Simulation summary

Tersoff (force field) run on ordered Ge0.25Si0.75 (C2/m), at 4 gigapascals finished: volume = 19.8 Å³ per atom
CHGNet 0.3.0 (machine-learned potential) run on Ta4AlC3 (P63/mmc) finished: volume = 12.8 Å³ per atom [experimental value: volume 12.64 Å³/atom (293 K, diffraction)]
RPBE run on Ag3CdNiSe4 (P-43m), spins alternating (111) planes finished: volume = 26.4 Å³ per atom
CHGNet 0.3.0 (machine-learned potential) run on 39R-silicon carbide, uniaxial strain ∥ [0001]: +0.75% finished: volume = 10.5 Å³ per atom [experimental value: unstrained SiC (P3m1): volume 10.34 Å³/atom (diffraction)]